Computed values

AgAuCl6Cs2 in #139 by HSEsol => volume 29 Å³/atom; vs measured: volume 29.98 Å³/atom (diffraction)
Cl3FSi in #62 by r2SCAN+D4 => volume 27 Å³/atom
Ca2CrFeO4 in #139 by r²SCAN => volume 12 Å³/atom
FeMnTe2 in #115 by r²SCAN => volume 28 Å³/atom